Simulation summary

| formula | space group | case | functional | remark | result | observed |
|---|---|---|---|---|---|---|
| germanium(II) sulfide (GeS) | Fm-3m | fixed GeSe cell | PBE+SOC | doubtful: the gap is so narrow that the bands may be crossed or inverted | computed VBM–CBM gap 0.11 eV | unstrained GeS (orthorhombic, Pnma): band gap 1.74 eV (4.2 K) |
| fcc gold | - | - | GGA-PBE | - | elastic stiffness coefficient c44 26.46 GPa; Poisson's ratio (Voigt–Reuss–Hill average) 0.437; longitudinal wave velocity of the polycrystalline aggregate 3.009 km s⁻¹; polycrystalline transverse sound velocity 1.008 km s⁻¹; Debye temperature from elastic constants 130.4 K | C44 42 GPa (fcc, 298 K), Poisson's ratio 0.42 (fcc, as drawn), longitudinal speed of sound 3316 m/s, transverse speed of sound 1.2 km/s (approximate), Debye temperature 162 K (fcc) |
| SnSi5C6 | P3m1 | - | GGA-PBEsol | - | computed VBM–CBM gap 0.62 eV | - |
| zirconium titanate (ZrTiO4) | P-4m2 | - | GGA-PBE | doubtful: it includes the strain energy of another functional's geometry | formation enthalpy -3.10 eV atom⁻¹ | ZrTiO4 (Pbcn): formation enthalpy -2024.1 kJ/mol (298 K) |
| hexagonal zinc monosulfide | - | (0001) biaxial strain, ε = -0.8% | PET-OMat-S (machine-learned potential) | - | volume per atom 20.0 Å3/atom | unstrained ZnS (P63mc): volume 19.81 Å³/atom (diffraction) |
| TiSi | Cmmm | +0.5% biaxial strain in the (010) plane | GGA-PBEsol | - | longest Si bond length in the first coordination shell 2.795 angstrom; strain along the (010) plane normal -0.668 % | - |
| PbSi4C5 | R3m | - | GGA-PBE | - | formation enthalpy 0.25 eV atom⁻¹ | - |
| InAl3O6 | R3 | - | PBE0@PBE | - | computed VBM–CBM gap 6.20 eV | - |
| caesium chloride (CsCl) | Pm-3m | (110) biaxial strain, ε = -1.5% | MS2 | - | strain energy 2.643 meV per atom; mean biaxial stress (tension positive) -0.575 GPa | - |
| stannous selenide (SnSe) | - | two-dimensional (2D) nanosheet | GGA-PBE | - | E_vac − E_CBM 3.47 eV | - |
| Sn2WMoSe8 | Imm2 | - | SCAN | - | N(E) within ~0.4 eV of E_F 0.195 states/eV per atom | - |
| MgZn3O4 | Pmm2 | uniaxial strain ∥ [100]: +1.6%, transverse dimensions constant | GGA-PBEsol | - | computed minimum vertical band gap 1.309 eV | MgZn3O4 (alloy, P63mc): band gap 3.83 eV (film, optical absorption) |